Calculated properties

Crystal, Symmetry, System, Method, Remark, Result, lab value
Ni3Sn2S2, R-3m, -, AM05, -, computed band gap 0.0 eV, "band gap 0 eV (metallic, no gap)"
ordered Cd0.5Zn0.5S, P3m1, "Ag_Cd center, sublattice concentration 1/9", DFT (PBEsol), -, cell length a 3.915 angstrom; length of lattice vector c 6.550 angstrom; ⟨d⟩ from the doped site to its 4 NNs 2.451 angstrom; change in average atomic volume -0.820 %, -
InAlP2, P3m1, "Si substituting for Al, 1 in 9", PBE+D3, doubtful, net spin magnetic moment per cell 0.007 μ_B; largest local spin magnetic moment μ_spin 0.000 μ_B, -
Pd2Hf, I4/mmm, "Y_Hf center, biaxial ε_∥ = +2.4% on (001), 20% Y", PBE+SOC, -, electronic density of states near the Fermi level (within about 0.4 eV) 0.604 states/eV per atom, -